Calculated properties

Q: What does r²SCAN give for orthorhombic distrontium stannate (space group Pbam, no. 55)?
A: The computed band gap is 3.1 eV.
When Sr2SnO4 (Cmce) is measured, the optical gap is 4.6 eV (roughly, at an unstated temperature, by optical absorption).